DFT results

formula  space group  theory  volume [Å³/atom]  measured
orthorhombic B7Ho3W  Cmcm, No. 63  r2SCAN  11.7  -
cubic N8SiTi7  Fm-3m, No. 225  r2SCAN  9.3  -
monoclinic ordered Cs0.5Rb0.5CuSe  P21/m, No. 11  r²SCAN+rVV10  33.5  -
hexagonal As2CuPdSr2  P-6m2, No. 187  r2SCAN  23.1  -
hexagonal ordered Ba0.5Sr0.5  P63/mmc, No. 194  r2SCAN  62.1  -
Y6Bi2AsTe3  C2/m  r²SCAN+rVV10  29.0  -
LiCuF4  P21/c  r2SCAN  11.0  -
orthorhombic MoTa3  Immm, No. 71  r2SCAN  17.4  -
tetragonal AlLa5S4  I4/m, No. 87  r²SCAN+rVV10  26.7  -
Sr2Cu4AlSi3  P-4m2  r2SCAN  17.5  -
monoclinic CaHg2Rb2Se4  C2/m, No. 12  r²SCAN+rVV10  29.7  -
tetragonal Ba4Cu2HgO10Tl2  I4/mmm, No. 139  r2SCAN  16.9  volume 16.53 Å³/atom (diffraction)
Sc2ZrSb3  I4/mmm  r²SCAN+rVV10  24.9  -
monoclinic Au5Mn3  C2/m, No. 12  r2SCAN  16.8  -
TlPuGeS4  P-1  r²SCAN+rVV10  25.2  -
tetragonal AgBa2Ga4In3  P-4m2, No. 115  r2SCAN  25.5  -
trigonal Cl9Cs3NpTl2  P-3m1, No. 164  r²SCAN+U  39.6  -
Sr4PdAu3  Pmm2  r2SCAN  29.0  -
CaMnGe2O6  C2/c  r²SCAN+U  12.4  -
rhombohedral FePt4  R-3m, No. 166  r2SCAN  14.8  -
C8H24AsGaSi2  P-1  r²SCAN+rVV10  9.8  -
hexagonal Ba2CuPdSb2  P-6m2, No. 187  r²SCAN+rVV10  29.3  -
monoclinic HgI8In2  C2/m, No. 12  r²SCAN+rVV10  41.8  -
tetragonal Cu3GeS4  I-42m, No. 121  r2SCAN  18.0  Cu3GeS4 (C2/c): volume 28.57 Å³/atom (296 K, diffraction)